Q: What does DFT-HSE06 give for monoclinic TaTiLaO6 [C2]?
A: The calculated band gap is 5.17 eV.

Q: What does DD-r2SCANH give for KBH4 [P42/nmc]?
A: The calculated band gap is 9.76 eV.

Task: estimate the DFT-r2SCAN result for tetragonal OsSrSi [P4/nmm].
Answer: calculated band gap 0.00 eV

Q: What does DFT-HSE06 give for Ruddlesden-Popper Sr2HfO4 [I4/mmm]?
A: The calculated band gap is 5.28 eV.

Task: estimate the DFT-HSE06 result for Tl2C15F2 [P1].
Answer: calculated band gap 0.17 eV

Q: What does r2SCAN+rVV10 give for monoclinic AuRbSi4As4 [P2/m]?
A: The calculated band gap is 0.42 eV.

Q: What does DFT-PBE give for Mg3O(BO3)Br [R3m]?
A: The calculated band gap is 3.80 eV.

Task: estimate the HSE06+D3 result for monoclinic GaSe [C2/m].
Answer: calculated band gap 2.46 eV
When GaSe (phase not stated) is measured, the band gap is 2.0 eV (approximate value).

Task: estimate the DD-r2SCANH with spin-orbit coupling result for Aurivillius-phase Ta2Bi2BaO9 [I4/mmm].
Answer: calculated band gap 3.54 eV

Task: estimate the DFT-r2SCAN result for NaLi2N [Fm-3m].
Answer: calculated band gap 3.21 eV

Q: What does DFT-HSE06 give for tetragonal ScLiCs2Sb2 [P-4m2]?
A: The calculated band gap is 1.85 eV.

Q: What does DFT-HSE06 give for LaTaO4 [Pmma]?
A: The calculated band gap is 4.34 eV.

Q: What does DFT-r2SCAN give for tetragonal AuCu2LaSi [I4mm]?
A: The calculated band gap is 0.00 eV.

Q: What does DFT-HSE06 give for AgHgF3 [R3c]?
A: The calculated band gap is 1.65 eV.

Task: estimate the DFT-r2SCAN result for KNaSn2Bi2 [P63mc] (no spin).
Answer: calculated band gap 0.00 eV

Task: estimate the r2SCAN+U+rVV10 result for tetragonal MoVF6 [P4/mmm].
Answer: calculated band gap 1.76 eV

Q: What does DFT-HSE06 give for tetragonal Hg2PbAg2O4 [P4/nbm]?
A: The calculated band gap is 1.47 eV.

Task: estimate the DFT-r2SCAN result for LuYCo6B4 [P6/mmm].
Answer: calculated band gap 0.00 eV

Q: What does DFT-PBE give for rhombohedral TiMgN2 [R-3m]?
A: The calculated band gap is 0.36 eV.

Task: estimate the r2SCAN+rVV10 result for trigonal ZrCoSe2I2 [P-3m1].
Answer: calculated band gap 0.43 eV

Task: estimate the DFT-r2SCAN result for triclinic Ga2ZnDyGe3 [P1] (remark: 4f levels left out).
Answer: calculated band gap 0.00 eV

Q: What does DFT-HSE06 give for cubic BAsH2 [P2_13]?
A: The calculated band gap is 4.24 eV.

Q: What does DD-RSH-CAM with spin-orbit coupling give for orthorhombic CuPS3 [C222]?
A: The calculated band gap is 2.71 eV.
When CuPS3 (P42/mnm) is measured, the band gap is 2.2 eV (298 K, UV-vis diffuse reflectance).

Q: What does DFT-HSE06 give for tetragonal BaAgSF [P4/nmm]?
A: The calculated band gap is 2.50 eV.